compound, space group, system, experiment, method, result
cubic perovskite RbZnF3, Pm-3m, -, RbZnF3 (P63/mmc): volume = 14.50 Å³/atom (diffraction), vdW-DF, volume 15.3 Å3/atom
ZrPtS4, C2/m, -1.6% uniaxial strain along [001], -, rVV10, volume 21.3 Å3/atom
Mo₂Co₂Ni, I4/mmm, "+2.25% biaxial strain parallel to (110), zero out-of-plane strain", -, CHGNet 0.3.0 (machine-learned potential), E(ε) − E(0) 18.95 meV/atom; average in-plane stress (tensile positive) 10.17 GPa
TaCu, C2/m, -, -, PET-OMat-S (machine-learned potential), Hill-averaged shear modulus G_H 49.14 GPa; modulus of elasticity (Hill average) 135.1 GPa